crystal & space group & method & formation enthalpy [eV/atom] & experiment \\
\hline
Sb2O2(SO4) & C2 & r2SCAN+D4 & -1.44 & - \\
Ba3Ge4Te & I4/mcm & r²SCAN & -0.97 & - \\
BaTi4S8 & R-3m & GGA-PBEsol & -1.59 & - \\
LuGa3 & Pm-3m & r2SCANh & -0.51 & formation enthalpy -209 kJ/mol (high-temperature direct synthesis calorimetry) \\
LuRhPtSn & F-43m & r²SCAN & -0.88 & - \\
Sc2RuSi & Fm-3m & GGA-PBEsol & -0.62 & - \\
ZrCl3 (zirconium trichloride) & P63/mcm & rVV10 & -1.95 & ZrCl3 (phase not stated): formation enthalpy -719.6 kJ/mol \\
NaLiO & P63/mmc & r²SCAN & -1.61 & - \\
V2CN & R-3m & r²SCAN & -0.87 & - \\
VCrH2 & P2/m & r²SCAN & -0.05 & - \\
CsSb4O6Br & P6/mmm & r2SCAN+rVV10 & -1.50 & - \\
Zn2SnS3 & Pnma & r²SCAN & -0.79 & - \\